Computed values

[PBEsol] Cd2SSe [R3m, no. 160]: theoretical Eg^dir = 0.567 eV
[r2SCAN+SOC] ZrNbGe [P4/nmm]: DOS within ~0.4 eV of EF = 0.447 states/eV per atom
[optB86b-vdW] Hf2ZrN2 [R-3m, no. 166]: heat of formation = -1.65 eV atom⁻¹
[r2SCAN+D3(BJ)] Cs3TaS2Se2 [Fmm2, no. 42] (remark: doubtful): directionally averaged hole effective mass (harmonic mean) = 2.109 m₀
[r2SCAN] YGa4ScN6 [P3m1]: volume per atom = 12.9 Å^3/atom
[r2SCAN] K3NaC4N4 [Fmm2, no. 42]: volume per atom = 20.8 Å^3/atom
[PBEsol] Ta2W2Co [I4/mmm, no. 139] (remark: not the ground state): transverse elastic wave velocity in the polycrystal = 2.257 km s⁻¹, elastic-constant Debye temperature TD = 303.6 K
[LDA] NaScOsH6 [F-43m], at 8 GPa: volume per atom = 7.6 Å^3/atom
[PBEsol] Mg2LaNbO6 [I4/m, no. 87]: heat of formation = -2.45 eV atom⁻¹
[PET-OMAD-S (machine-learned potential)] Mg2Cd2ZnTe5 [R3m, no. 160]: elastic tensor component C44 = 10.79 GPa, VRH Poisson's ratio = 0.350, longitudinal wave velocity of the polycrystalline aggregate = 3.368 km s⁻¹, transverse elastic wave velocity in the polycrystal = 1.619 km s⁻¹, elastic-constant Debye temperature TD = 169.7 K
[HSE06] AlS [R-3m]: theoretical bandgap = 2.15 eV
[r2SCAN] SrYAuSeTe2 [Cmcm, no. 63]: heat of formation = -1.48 eV atom⁻¹
[PBEsol] K3TaSeTe3 [R3m, no. 160], under uniaxial strain of +2.4% in the [1-100] direction: min. optical phonon freq. at Γ (imag. as negative) = 43.87 cm^-1
[PBEsol] In2AlN2Sb [P3m1]: heat of formation = -0.10 eV atom⁻¹
[LDA] K2NaSbO4 [I-4, no. 82] (remark: doubtful: it relaxed to a cell whose proportions differ from the given one's by over 8%): volume per atom = 16.9 Å^3/atom
[PBEsol] alpha-PbO2-type SnO2 [Pbcn, no. 60], (001)-plane biaxial strain: +2.4%, cell clamped out of plane (remark: without LO-TO splitting): highest Γ-point phonon frequency = 659 cm^-1 [observed: unstrained SnO2 (rutile, P42/mnm): highest zone-centre phonon 779.5 cm⁻¹ (powder, 80 K, Raman spectroscopy)]
[HSE06] AlCuN [P4/nmm, no. 129], under 12 GPa pressure: theoretical bandgap = 0.00 eV
[PBEsol] Zr6CdGa [Pm-3]: DOS within ~0.2 eV of EF = 0.574 states/eV per atom, arithmetic mean of the Voigt and Reuss shear moduli = 61.69 GPa, Hill Young's modulus EH = 155.6 GPa, elastic tensor component C11 = 219.9 GPa, elastic tensor component C12 = 53.18 GPa, elastic tensor component C44 = 50.34 GPa
[rev-vdW-DF2] SiBr4 [I-42m, no. 121]: min. optical phonon freq. at Γ (imag. as negative) = 40.26 cm^-1
[HISS] F [I4/m, no. 87]: theoretical Eg^dir = 8.190 eV
[r2SCAN] CdPb2SeTe2 [I-4m2, no. 119], in the unit cell of CdHg2SeTe2 (remark: without LO-TO splitting): highest Γ-point phonon frequency = 196 cm^-1
[PET-OMAD-S+D3(BJ) (machine-learned potential)] Ge2S3Se [Cm, no. 8] (remark: doubtful: it relaxed to a cell whose proportions differ from the given one's by over 8%): heat of formation = -0.33 eV atom⁻¹
[PET-OMat-S (machine-learned potential)] SnGe2Si7 [R3m]: volume per atom = 22.4 Å^3/atom
[RPA@r2SCAN] LiSnN [P63mc, no. 186]: heat of formation = -0.25 eV atom⁻¹
[GFN1-xTB (tight binding)] WPt8 [I4/mmm, no. 139]: elastic tensor component C44 = 37.72 GPa, VRH Poisson's ratio = 0.434, longitudinal wave velocity of the polycrystalline aggregate = 3.437 km s⁻¹, transverse elastic wave velocity in the polycrystal = 1.175 km s⁻¹, elastic-constant Debye temperature TD = 154.2 K
[PBEsol] Cu2InN [R-3m, no. 166] (remark: doubtful): Drude ħω_p (c-axis component) = 4.513 eV, ρ × λ parallel to the c axis = 16.55 10⁻¹⁶ Ω m²
[r2SCAN] WMoIrCo [Pmmm, no. 47], (001)-plane biaxial strain: +2.4%, cell clamped out of plane (remark: without LO-TO splitting): highest Γ-point phonon frequency = 198 cm^-1
[OFR2] Ti3RePd2 [P4/mmm, no. 123]: volume per atom = 15.2 Å^3/atom
[optB86b-vdW] L12 TiAl3, sheared by +4.5% between the [110] and [001] axes: DOS within ~0.2 eV of EF = 0.596 states/eV per atom, ⟨vF⟩ = 4.986 10⁵ m/s, strain energy = 7.846 meV/atom, shear stress = 3.588 GPa
[PBEsol] Ca2Al2Se5 [Ima2] (remark: without LO-TO splitting): highest Γ-point phonon frequency = 363 cm^-1
[PBEsol] ScNbCo4 [F-43m, no. 216], biaxially strained by +2% in the (110) plane: volume per atom = 12.8 Å^3/atom
[optPBE-vdW] HfTiNb2Se8 [C2/m, no. 12]: DOS within ~0.4 eV of EF = 0.527 states/eV per atom